V₃Te₄ [P6₃/m] | r2SCAN+SOC | average volume per atom 23.5 Å³/atom [experimental value: V3Te4 (C2/m): volume = 22.29 Å³/atom (diffraction)]
Pt₅Au [P6̄2m] | PET-OMat-S (machine-learned potential) | average volume per atom 16.0 Å³/atom
CsNaLiTaS4 [I-4], at 4 GPa | HSE06 | average volume per atom 24.6 Å³/atom
3R-molybdenum(IV) selenide, -1% [112̄0] uniaxial strain | r2SCAN+D3(BJ) | average volume per atom 20.3 Å³/atom